DFT results

PBEsol predicts that SnInNi [P3m1] has a formation energy from the elements of 0.0 eV/atom.
PET-OMAD-S (machine-learned potential) predicts that MoW$_7$ [P$\bar{4}$m2] (+0.8% axial strain in the [001] direction) has a V/N of 16 Å³/atom.
PBE predicts that Ti$_3$ZrSi$_4$ [Cc] (+0.75% (001) biaxial strain) has a V/N of 16 Å³/atom.
MACE-MPA-0 (machine-learned potential) gives GeSi$_3$ [C2] (-1.5% (001) biaxial strain) (remark: without LO-TO splitting) a highest phonon wavenumber at q = 0 (without LO–TO splitting) of 424 cm⁻¹. In the lab, Si0.75Ge0.25 (diamond-type random alloy, Fd-3m) shows a highest zone-centre phonon of 502 cm⁻¹ (film, 300 K, Raman scattering).
TPSS predicts that barium hexafluorogermanate [R$\bar{3}$m] has a V/N of 14 Å³/atom. Experiment gives it a volume of 13.63 Å³/atom (diffraction).
vdW-DF-cx predicts that zirconium silicate [C2] (P = 4 GPa) has a calculated lowest direct band-gap energy E$_{dir}$ of 4.696 eV.
LAK predicts that SnPb$_4$Se$_5$ [I4/mmm] (+2.4% (001) biaxial strain) has a calculated band gap E$_g$ of 0.6 eV.
r2SCAN predicts that a 2D sheet of GeSb$_2$Se$_4$ (uniaxial strain of +1% in the sheet plane, transverse to the shortest primitive vector) (remark: doubtful) has an ionization energy of 4.9 eV.
PBE predicts that Co$_8$MoNbTa$_2$ [P3m1] (+0.8% (0001) biaxial strain) (remark: doubtful) has a net spin moment of 0.4 μ_B/atom.
PBEsol gives Mo$_3$W$_2$N$_5$ [P$\bar{6}$m2] (-1.6% (0001) biaxial strain) a (0001) out-of-plane strain of 1.030 %.
r2SCAN gives Mo$_2$W$_3$N$_5$ [Cm] (-0.5% (100) biaxial strain) a DOS within ~0.2 eV of E$_F$ of 0.498 states/eV per atom, a strain energy E$_s$ of 0.978 meV/atom and an average of the two in-plane principal stresses (tension taken as positive) of -3.077 GPa.
PET-OMAD-S (machine-learned potential) gives MoW$_5$N$_6$ [Imm2] (+1.5% (001) biaxial strain) a strain energy E$_s$ of 7.835 meV/atom and an average of the two in-plane principal stresses (tension taken as positive) of 8.711 GPa.
PBEsol gives Cu$_2$Pt [P$\bar{3}$m1] a DOS within ~0.2 eV of E$_F$ of 0.346 states/eV per atom, a ⟨v$_F$⟩ of 8.430 10⁵ m/s, a direction-averaged ω$_p$ of 7.259 eV, an ab-plane unscreened plasma frequency of 7.712 eV, a Drude plasma energy ħω_p along the c axis of 6.255 eV and a (ρλ)_avg over directions of 8.049 10⁻¹⁶ Ω m².
PET-MAD-S 1.6 (machine-learned potential) predicts that InLiO [P4/mmm] (+0.8% biaxial strain in the (110) plane) (remark: without LO-TO splitting) has a highest phonon wavenumber at q = 0 (without LO–TO splitting) of 364 cm⁻¹.
PBEsol gives Sr2ScTaO6 [P4/mmm] (+3.6% shear strain between [110] and [001]) (remark: doubtful) a conduction-band effective mass of 0.44 m₀.
r2SCAN predicts that HfSiO4 [P-6m2] (-2% biaxial strain in the (10-10) plane) has a calculated lowest direct band-gap energy E$_{dir}$ of 5.277 eV.